First-principles data

Within DFT-PBEsol, CdNi2O4 (space group Fd-3m) (-0.75% isotropic strain within the (110) plane) is found to have a density of 6.511 g/cm³, a mean distance to the nearest neighbour of 1.967 Å, a shortest distance from O to its first shell of neighbours of 1.937 Å, a longest distance from O to its first shell of neighbours of 2.134 Å and a strain normal to the (110) plane of 0.977 %. Within DFT-PBEsol, PbHgTe2 (space group R-3m) (2 GPa) is found to have a theoretical band gap of 0.00 eV. Ga6AlP3As4 (space group R3m) (+3% uniaxial strain along [11-20]) was studied in PET-OMat-S (machine-learned potential), where its energy relative to the unstrained cell equals 6.485 meV/atom and its uniaxial stress, positive in tension equals 3.038 GPa. Within WC, MgCd2ZnO4 (space group Pm) is found to have a theoretical smallest direct gap of 0.485 eV. Within SevenNet-l3i5 (machine-learned potential), Fe8Co7Pt (space group P4/mmm) is found to have a volume of 11.2 Å³/atom. In6AlAs7 (space group I-4m2) was studied in PBE+D3 (remark: doubtful: it includes the strain energy of another functional's geometry), where its formation energy equals -0.26 eV/atom. TiReS3Se (space group P3m1) was studied in PBE+D3(BJ), where its density equals 6.155 g/cm³, its mean distance to the nearest neighbour equals 2.422 Å, its lattice constant a equals 3.293 Å, its lattice constant c equals 11.75 Å and its mean distance from the Re site to its 6 nearest neighbours equals 2.397 Å. Within MACE-MPA-0+D3(BJ) (machine-learned potential), ordered Hf0.25Ti0.75O2 (space group Immm) (under uniaxial strain of +2% in the [010] direction, other dimensions fixed) is found to have an energy relative to the unstrained cell of 5.616 meV/atom and a uniaxial stress, positive in tension of 7.927 GPa. Within DFT-PBEsol, Heusler Ru2MnSn (remark: not the ground state) is found to have a density of 10.73 g/cm³, a mean distance to the nearest neighbour of 2.663 Å, a lattice constant a of 6.151 Å and a mean distance from the Mn site to its 8 nearest neighbours of 2.663 Å. In the lab, it shows a = 6.201 Å (15 K, neutron powder diffraction). ZrW2 (space group Fd-3m) (+1.2% axial strain in the [111] direction) was studied in EAM (force field), where its volume equals 18.6 Å³/atom. In experiments on unstrained ZrW2 (Fd-3m), the volume is 18.36 Å³/atom (diffraction). Within vdW-DF, Co2Pd3Si10 (space group I4/mmm) (+1.6% isotropic strain within the (001) plane) is found to have a theoretical band gap of 0.00 eV. ordered AlP0.5Sb0.5 (space group P4/mmm) (6 GPa) was studied in r2SCAN+D3(BJ), where its volume equals 18.5 Å³/atom. A two-dimensional structure of MoReSe4 was studied in DFT (LDA), where its mean distance to the nearest neighbour equals 2.495 Å, its height between the outermost atoms equals 3.579 Å, its lattice constant a equals 3.174 Å, its lattice constant b equals 5.639 Å and its mean distance from the Se site to its 3 nearest neighbours equals 2.515 Å. cubic perovskite GeTiO3 was studied in r2SCAN+rVV10, where its theoretical smallest direct gap equals 2.432 eV. Within DFT-PBE, Cd3Hg2S3Se2 (space group R3m) is found to have a volume of 27.8 Å³/atom. TiNbAlC (space group P-6m2) (+1% axial strain in the [0001] direction) was studied in PET-MAD-S 1.6 (machine-learned potential), where its volume equals 14.2 Å³/atom. chalcopyrite copper gallium selenide (2 GPa) was studied in DFT-PBEsol, where its volume equals 21.0 Å³/atom. In the lab, CuGaSe2 (I-42d) at ambient pressure shows a volume of 21.76 Å³/atom (293 K, diffraction). ordered Ge1.5Si1.5N4 (space group Pm) (+2% isotropic strain within the (010) plane) was studied in DFT-PBEsol, where its lattice constant a equals 7.975 Å, its lattice constant b equals 2.970 Å, its lattice constant c equals 7.985 Å, its density equals 4.182 g/cm³, its mean distance to the nearest neighbour equals 1.780 Å and its shortest distance from N to its first shell of neighbours equals 1.755 Å. HfSi (space group Pm-3m) was studied in DFT-PBEsol, where its volume equals 17.3 Å³/atom. As measured, HfSi (Pnma) has a volume of 16.97 Å³/atom (diffraction). Within DFT (LDA), a two-dimensional structure of tungsten telluride is found to have a mean in-plane Young's modulus of the sheet of 100.9 N/m. Within PET-OMat-S (machine-learned potential), WGeSi (space group I4mm) (-2% isotropic strain within the (001) plane) is found to have an energy relative to the unstrained cell of 16.38 meV/atom and a mean in-plane stress, positive in tension of -9.203 GPa. Within WC, CGeSi4 (space group Imm2) (under uniaxial strain of +3% in the [100] direction, other dimensions fixed) is found to have a density of states within about 0.2 eV of the Fermi level of 0.089 states/eV per atom. Sc8AlInN10 (space group P2/m) (under biaxial strain of +4.5% in the (001) plane, other dimensions fixed) was studied in DFT-HSE06 (remark: doubtful: the step to a band edge, which was taken from another method's bands, may not hold here), where its theoretical band gap equals 1.31 eV. Within PET-OMat-S (machine-learned potential), Fe3Co2O5 (space group R-3m) (remark: doubtful: it relaxed to a cell whose proportions differ from the given one's by over 8%) is found to have a lowest optical phonon at the zone centre (negative if imaginary) of -111.9 cm⁻¹.